GGA-PBEsol run on Be7B (space group No. 225) finished: atomic volume = 7.6 Å³ per atom
r2SCAN meta-GGA run on MnIr2Se4 (space group Fd-3m) finished: net magnetization = 0.00 Bohr magnetons per atom
HSE06 hybrid DFT run on Lu4C3 (space group I-43d) finished: theoretical minimum direct band gap = 1.26 eV, calculated density = 10.95 g/cm^3
r2SCAN meta-GGA run on Zn2VN3 (space group No. 36), temperature: 300, carriers: electrons, doping: 19 finished: longitudinal elastic constant supplied to AMSET = 270 GPa
r2SCAN meta-GGA run on CaLaCrO4F3 (space group No. 9) finished: atomic volume = 13.9 Å³ per atom
r2SCAN meta-GGA run on BeGeP2(110) slab (space group No. 122) finished: γ_surf = 1.12 J m-2
r2SCAN meta-GGA run on Pd4O2BrCl3 (space group No. 44) finished: ΔEf = -0.57 eV/atom
r2SCAN meta-GGA run on Sc7B8O3(01-16) slab (space group No. 164) finished: γ_surf = 1.93 J m-2
r2SCAN meta-GGA run on hexagonal Dy2O3 (remark: without LO-TO splitting) finished: highest optical phonon frequency at Γ = 515 1/cm; vs measured: Dy2O3 (Ia-3): highest zone-centre phonon = 589 cm⁻¹ (powder, Raman)
r2SCAN meta-GGA run on pyrite-type SiP2 (space group No. 205) finished: ΔEf = -0.14 eV/atom
r2SCAN meta-GGA run on Sm6ReO12 (space group No. 14) finished: calculated density = 7.64 g/cm^3, signed distance to the hull of all other phases (positive above) = 27 meV atom⁻¹
r2SCAN meta-GGA run on MgNi2Sn(221) slab (space group No. 225), no spin finished: vacuum work function = 4.00 eV
r2SCAN meta-GGA run on Bi2CdO4(210) slab (space group No. 135) finished: γ_surf = 0.47 J m-2
r²SCAN with the gap of HSE06, with independent particles run on HfTi2O6 (space group P42/mnm) finished: Im(ñ) of the film at 532 nm = 0.00, film refractive index at 532 nm = 2.41
r2SCAN meta-GGA run on Y3InTe6 (space group No. 141) finished: calculated density = 5.14 g/cm^3, signed distance to the hull of all other phases (positive above) = 44 meV atom⁻¹, cohesive energy per atom = 4.18 eV/atom
a learned potential, quasi-harmonic to first order, on a structure that the potential relaxed and DFT didn't run on Ba4Mo6O19 (space group No. 197) finished: direction-averaged linear CTE at 300 K (MLIP) = 4.9 ×10⁻⁶ K⁻¹, mean linear thermal expansion coefficient from 300 to 1000 K predicted by a machine-learning potential = 5.8 ×10⁻⁶ K⁻¹, Grüneisen parameter γ at 300 K (MLIP) = 0.73, constant-volume temperature derivative of pressure at 300 K from a machine-learned force field = 1.60 MPa/K, lattice thermal expansion coefficient (1/a)(da/dT) at 300 K with an ML potential = 4.9 ×10⁻⁶ K⁻¹, linear thermal expansion coefficient along the b axis at 300 K from a machine-learned potential = 4.9 ×10⁻⁶ K⁻¹
r²SCAN+rVV10 run on CuI (space group No. 12) finished: theoretical bandgap = 0.41 eV; vs measured: CuI (F-43m): band gap = 3.0 eV (approximate)
HSE06 hybrid DFT run on CsScBr4 (space group No. 14) finished: theoretical minimum direct band gap = 4.67 eV, theoretical SOC-corrected band gap = 4.54 eV, calculated density = 3.48 g/cm^3, signed distance to the hull of all other phases (positive above) = 14 meV atom⁻¹
r²SCAN+rVV10 run on Ga2SbTe (space group P-3m1) finished: atomic volume = 29.6 Å³ per atom
r2SCAN meta-GGA run on TiFeCo2 (space group No. 225) finished: atomic volume = 12.3 Å³ per atom
r2SCAN meta-GGA run on TaP (space group I41md), (110) surface finished: γ_surf = 2.47 J m-2
HSE06 hybrid DFT run on AlSn2NbO6 (space group No. 146) finished: hole Fermi surface complexity factor (HSE06) = 1.0, smallest principal hole effective mass (HSE06) = 0.45 m_e, HSE06-calculated hole mass mh along the highest-mass direction = 0.54 m_e, minimum same-k energy spacing between the topmost valence band and the next near the valence band maximum in HSE06 = 2.50 eV, assured HSE06 complexity factor for holes = 1.0, assured m*_DOS,h (HSE06) = 0.50 m_e
r2SCAN meta-GGA run on KBa3O2 (space group Cmcm) finished: calculated density = 2.91 g/cm^3, cohesive energy per atom = 3.90 eV/atom, density of states at the Fermi energy = 0.457 per eV per atom
r2SCAN meta-GGA run on LiBO2(110) slab (space group No. 36) finished: E_vac − E_VBM = 6.55 eV